{"formula": "BaSrZr2O6", "sg": "P4/mmm", "case": "at 4 GPa", "xc": "PBE", "effective mass of electrons [m0]": 0.50}
{"formula": "body-centered cubic Cu", "xc": "RPBE", "density of states N(E) averaged over approximately EF ± 0.2 eV [states/eV per atom]": 0.300, "mean Fermi velocity ⟨vF⟩ [10⁵ m/s]": 10.91}
{"formula": "B20 CoSi", "case": "+2% uniaxial strain along [001], other dimensions held", "xc": "MACE-MPA-0 (machine-learned potential)", "strain energy per atom [meV atom⁻¹]": 5.236, "tension-positive uniaxial stress [GPa]": 7.503}
{"formula": "LiBiO3", "sg": "R-3", "xc": "MACE-MPA-0 (machine-learned potential)", "c11 [GPa]": 149.5, "c12 [GPa]": 69.45, "c13 [GPa]": 13.40, "c33 [GPa]": 71.79, "c44 [GPa]": 0.68}
{"formula": "Ta3SbO10", "sg": "Pmm2", "xc": "PBE", "mh* (harmonic average over directions) [m0]": 2.111}
{"formula": "Sn3Ge8Si3", "sg": "Cm", "xc": "SevenNet-0 (machine-learned potential)", "atomic volume [Å^3/atom]": 25.3}
{"formula": "In2PSb", "sg": "P4/mmm", "xc": "LDA", "atomic volume [Å^3/atom]": 23.7}
{"formula": "GaTeCl", "case": "2D sheet", "xc": "r2SCAN", "lattice parameter a [angstrom]": 4.118, "b [angstrom]": 5.883, "⟨dNN⟩ [angstrom]": 2.327, "vertical height h between the lowest and highest atoms [angstrom]": 5.249}
{"formula": "W3TiS6Se2", "sg": "P3m1", "xc": "MACE-MPA-0 (machine-learned potential)", "remark": "doubtful: it includes the strain energy of another functional's geometry", "ΔEf [eV atom⁻¹]": -0.78}
{"formula": "Hf2Nb2CN3", "sg": "Pm", "case": "+1.5% biaxial strain in the (001) plane", "xc": "r2SCAN", "density of states N(E) averaged over approximately EF ± 0.2 eV [states/eV per atom]": 0.262, "strain energy per atom [meV atom⁻¹]": 8.435, "mean in-plane stress (negative in compression) [GPa]": 7.931}
{"formula": "Fe3Co4Pt", "sg": "Cmmm", "case": "+1.2% uniaxial strain along [001]", "xc": "AM05", "net magnetic moment μ [μB per atom]": 1.90}
{"formula": "BaZrSb6", "sg": "C2/m", "case": "+1.2% biaxial strain in the (001) plane", "xc": "PBE", "longest Sb–neighbour distance in the first coordination sphere [angstrom]": 3.073, "strain component in the direction normal to (001) [%]": -1.286}
{"formula": "Ta2Nb3N5", "sg": "P-6m2", "case": "-0.75% biaxial strain in the (0001) plane", "xc": "r2SCAN", "remark": "doubtful", "density of states N(E) averaged over approximately EF ± 0.2 eV [states/eV per atom]": 0.040}
{"formula": "SrPbTi2O6", "sg": "Fm-3m", "case": "+1.5% uniaxial strain along [111], other dimensions held", "experimental value": "Pb0.5Sr0.5TiO3 (alloy): optical gap = 3.55 eV (film)", "xc": "PBE", "theoretical band gap [eV]": 1.83}
{"formula": "WSi2", "sg": "P6/mmm", "xc": "PBEsol", "ΔE relative to the MoSi2-type structure [meV atom⁻¹]": 693.5}
{"formula": "NbW", "sg": "Pm-3m", "xc": "r2SCAN", "density of states N(E) averaged over approximately EF ± 0.2 eV [states/eV per atom]": 0.557}
{"formula": "Ca3PbF8", "sg": "Cmmm", "case": "-3% biaxial strain in the (001) plane", "xc": "PET-MAD-S 1.6 (machine-learned potential)", "strain energy per atom [meV atom⁻¹]": 11.59, "mean in-plane stress (negative in compression) [GPa]": -4.434}
{"formula": "NaCu2CrF7", "sg": "C2/c", "xc": "PBE+U", "lattice parameter a [angstrom]": 12.56, "b [angstrom]": 7.385, "c [angstrom]": 7.240, "conventional unit cell angle β [deg]": 121.9}
{"formula": "rock-salt VO", "sg": "Fm-3m", "xc": "r2SCAN", "density of states N(E) averaged over approximately EF ± 0.4 eV [states/eV per atom]": 0.227, "largest local magnetic moment (spin contribution) [Bohr magnetons]": 2.431}
{"formula": "CrB-type SrSi", "xc": "r2SCAN", "density of states N(E) averaged over approximately EF ± 0.2 eV [states/eV per atom]": 0.314}
{"formula": "Ba4HfZr3O12", "sg": "Im-3m", "xc": "MACE-MPA-0 (machine-learned potential)", "remark": "without LO-TO splitting", "highest phonon wavenumber at q = 0 (without LO–TO splitting) [cm⁻¹]": 728}
{"formula": "BaSrHf2O6", "sg": "Imm2", "case": "on the lattice of BaSrTi2O6", "xc": "PBEsol", "effective mass of electrons [m0]": 0.59}
{"formula": "HfTiO4", "sg": "Cm", "xc": "r2SCAN", "remark": "doubtful", "effective mass of electrons [m0]": 6.98}
{"formula": "InFeO3", "sg": "R-3c", "case": "on the lattice of InAlO3", "xc": "PBEsol", "density of states N(E) averaged over approximately EF ± 0.2 eV [states/eV per atom]": 0.612, "spin polarization near the Fermi level [%]": -49.86, "largest local magnetic moment (spin contribution) [Bohr magnetons]": 1.980}
{"formula": "O3-NaRhO2", "sg": "R-3m", "case": "+1.5% biaxial strain in the (0001) plane", "experimental value": "unstrained NaRhO2 (R-3m): band gap = 1.8 eV (298 K, UV-vis diffuse reflectance)", "xc": "PBE", "theoretical direct band gap [eV]": 1.460}
{"formula": "In2O", "sg": "Pn-3m", "xc": "revPBE", "softest optical mode frequency at q = 0 (negative if unstable) [cm⁻¹]": -84.70}
{"formula": "Rb4PdPtC4", "sg": "C2/m", "xc": "CHGNet 0.3.0 (machine-learned potential)", "atomic volume [Å^3/atom]": 27.0}
{"formula": "HfCoSi", "sg": "F-43m", "case": "on the lattice of VCoSi", "xc": "PBEsol", "Debye temperature derived from elastic moduli [K]": 350.7}
{"formula": "BaSrNb2O6", "sg": "Fm-3m", "case": "+1.5% biaxial strain in the (001) plane", "xc": "LDA", "density of states N(E) averaged over approximately EF ± 0.2 eV [states/eV per atom]": 0.246, "strain energy per atom [meV atom⁻¹]": 7.657, "mean in-plane stress (negative in compression) [GPa]": 6.078}
{"formula": "SrZrPd2Bi2", "sg": "R3m", "case": "+1% uniaxial strain along [1-100]", "xc": "PBEsol", "atomic volume [Å^3/atom]": 24.9}
{"formula": "ZrTiWSi6", "sg": "P2", "xc": "PET-OMAD-S (machine-learned potential)", "atomic volume [Å^3/atom]": 14.4}
{"formula": "Pb4SSe3", "sg": "Pmm2", "xc": "r2SCAN+rVV10", "theoretical band gap [eV]": 0.50}